DFT results

hexagonal NiPdGe [#194]; PBEsol; bulk modulus B0 189 GPa
cubic CoGe₂ (cobalt digermanide) [#225]; r2SCAN; modulus of rigidity 41 GPa; Young's modulus of elasticity 112 GPa
orthorhombic SrBeF₄ (strontium fluoroberyllate) [#62]; r2SCAN; volume 12.1 Å3/atom
trigonal Tl₂S (thallium(I) sulfide) [#157]; r2SCAN; ΔEf -0.44 eV/atom; vs expt.: Tl2S (anti-CdI2 type): formation enthalpy -97 kJ/mol
orthorhombic GdScS₃ [#62]; HSE06; calculated E_gap 2.80 eV; vs expt.: band gap 2.1 eV (optical band gap)
triclinic Sr₂Ca₃V₃O₁₃ [#1]; r2SCAN+rVV10; calculated E_gap 2.54 eV
MgSc8(SH)6Se2S8 [C2]; the study of doping limits (r2SCAN, against HSE06's band edges); EF − EV at the p-type doping limit 1.04 eV; CBM energy minus n-type Fermi-level pinning energy 1.06 eV; lower of the n-type and p-type doping limits 1.04 eV
tetragonal VNi₁₂CuZn₂(100) surface [#123]; r2SCAN; surface formation energy 2.38 J/m^2
monoclinic AgBi₂O₆ [#12]; r2SCAN; volume 14.1 Å3/atom
CsThSnP3 [Cmcm], no spin; r2SCAN; calculated density 4.97 g/cm³; cohesive energy (E_coh) 3.81 eV/atom; total DOS at the Fermi energy 0.397 per eV per atom
orthorhombic Al₂CO (aluminum monoxycarbide) [#33], (100) facet; r2SCAN; surface formation energy 1.89 J/m^2
NbPdAs8 [P-31c]; r2SCAN+rVV10; max. atomic moment 0.49 Bohr magnetons; magnetisation μ0M 0.04 T; abs(P(EF)) 24 %; energy gain of the FM state over the most stable alternative spin configuration 10 meV per magnetic atom
tetragonal CeUSb₂ [#123]; r2SCAN (remark: the magnetic order is undecided); magnetic moment per atom 0.97 Bohr magnetons per atom
orthorhombic K₂Hf₂SnO₇ [#62]; r2SCAN; magnetic moment per atom 0.00 Bohr magnetons per atom
trigonal Au₂Ti₄N₃(0001) surface [#164]; r2SCAN; work function Φ 4.27 eV
Ca2BeZn3P4 [P-3m1], (02-21) surface; the study of adsorption in HSE06+D4 (starting from r2SCAN's structures); ΔE_ads(CO) at the HSE06-D4 level -0.61 eV
tetragonal Zr₂NiSi₄Te₂ [#139]; r2SCAN; modulus of rigidity 35 GPa; Young's modulus of elasticity 82 GPa
tetragonal HgCd₃Ge₂S₈(101) surface [#81]; r2SCAN+rVV10; semilocal IP 6.67 eV; E_vac − E_CBM (semilocal DFT) 4.47 eV
tetragonal K₂CuAlP₂ [#115]; r2SCAN+rVV10; E_exf per unit area 18.3 meV/Å^2; exfoliation energy E_exf (dispersion term omitted) 8.6 meV/Å^2
hexagonal LiTaO₂ [#194]; r2SCAN; ΔEf -2.53 eV/atom
orthorhombic BaCu₄Al [#65]; r2SCAN; modulus of rigidity 28 GPa; Young's modulus of elasticity 74 GPa
monoclinic Pr₂MgPdO₆ [#14]; HSE06 (remark: 4f levels left out); calculated smallest direct band-gap energy Eg,dir 3.42 eV; calculated band-gap energy (incl. SOC) 3.38 eV
orthorhombic Ba₅Au₆(131) surface [#65]; r2SCAN; work function Φ 2.45 eV
monoclinic PbO₂ (lead dioxide) [#10]; r2SCAN; ΔEf -0.87 eV/atom; vs expt.: PbO2 (plattnerite, P42/mnm): formation enthalpy -277.4 kJ/mol, or -0.9584 eV/atom (298.15 K)
monoclinic Hf₂Ta₄Rh₅Ir₂Sb₇(001) surface [#5]; r2SCAN (remark: may be polar); surface formation energy 1.50 J/m^2
monoclinic SrYMgTaO₆ [#7]; HSE06; calculated smallest direct band-gap energy Eg,dir 6.09 eV
monoclinic Na₅TlCo₂Hf₂V₆O₂₄ [#5]; r2SCAN; volume 13.2 Å3/atom
tetragonal Nb₂O₅ (niobium(V) oxide) [#87]; r2SCAN; magnetic moment per atom 0.00 Bohr magnetons per atom
triclinic Th₁₃N₁₄ [#2]; r2SCAN; magnetic moment per atom 0.00 Bohr magnetons per atom
CdZn2BeTe4 [P-42m], (201) surface; r2SCAN+rVV10; surface formation energy 0.52 J/m^2
trigonal GaSiCN [#156]; r2SCAN; magnetic moment per atom 0.00 Bohr magnetons per atom
rhombohedral Sc₁₃NbGe₇Se₇ [#146]; HSE06; volume 20.6 Å3/atom